Calculated properties

At the DFT (PBEsol) level, tetragonal BaTiO3 (P4mm) (remark: doubtful) shows a harmonic mean of the directional hole effective masses of 1.226 mₑ.
According to DFT-LDA, cubic boron monophosphide has a static relative permittivity of 9.3. As measured, it has a static permittivity of 11.
At the r2SCAN meta-GGA level, Heusler SnFe2V (remark: not the ground state; doubtful) shows a density of states N(E) averaged over approximately E_F ± 0.2 eV of 0.819 states/eV per atom, a Fermi velocity averaged over the Fermi surface of 2.616 10⁵ m/s, a spin polarization ratio near the Fermi energy of -47.83 % and a largest on-site spin moment of 2.286 Bohr magnetons.
According to r2SCAN meta-GGA, In3La5 (P6_3/mcm) has a ρ_calc of 6.167 g/cm3, a mean nearest-neighbor separation of 3.343 Å, a unit-cell edge length a of 9.482 Å, a cell parameter along the c axis of 7.186 Å and an average distance from the In site to its 11 nearest neighbors of 3.595 Å.